HgGe₃Si₄As₂ (space group C2); QSGW with the vertex; band gap by QSGW with the vertex 1.10 eV; least direct gap by QSGW with the vertex 1.36 eV
NbMn2P12 (space group C2/c); r²SCAN+U, with PBEsol+U's ε∞; highest vibration at Γ, with the longitudinal shift 495 cm⁻¹; largest principal refractive index 4.57
NaAuAl₂Se₄ (space group I4₁/acd), temperature: 300; Boltzmann equation in PET-MAD, on a structure that the potential relaxed and DFT didn't; share of the lattice thermal conductivity that is tunnelling between modes at 300 K by the Boltzmann equation in a learned potential 37.87 %; share of the heat-carrying phonons' scattering that is by four-phonon collisions at 300 K by the Boltzmann equation in a learned potential 11.3 %; free path beyond which half of the heat is carried at 300 K by the Boltzmann equation in a learned potential 27.2 nm; lattice thermal conductivity along a at 300 K by the Boltzmann equation in a learned potential 0.52 W/(m K); lattice thermal conductivity along b at 300 K by the Boltzmann equation in a learned potential 0.52 W/(m K); lattice thermal conductivity along c at 300 K by the Boltzmann equation in a learned potential 0.54 W/(m K)
CaTh2O5 (space group P21/c); HSE06; formation energy -3.62 eV per atom
magnesium telluride (space group F-43m); HSE06; calculated least direct gap 3.28 eV; vs measured: band gap 3.5 eV (quoted in the Experimental column of Table 1)
MnSnN₂ (space group Pna2₁); HSE06; calculated band gap 1.31 eV
Sr₃Mg₂CdZn₃Sb₆ (space group P2/m); r2SCAN; formation energy -0.72 eV per atom
Ta8WOsSb2 (space group Pmm2); r²SCAN+rVV10; density 16.29 g/cm³; states at Fermi level 0.606 per eV per atom
Li₃Pd₂Be₁₃(10-11) slab (space group P-6m2); r2SCAN; surface energy 1.89 J/m²
AgInTe2 (space group I-42d), (100) surface; r²SCAN+rVV10 (remark: perhaps lowered by a distortion); surface energy 0.46 J/m²
ZnGeTeO₆ (space group P321); r2SCAN; calculated least direct gap 2.47 eV
Bi2O3 (space group Cmc21); HSE06; formation energy -1.02 eV per atom; vs measured: Bi2O3 (monoclinic, P21/c): formation enthalpy -574 kJ/mol (298 K)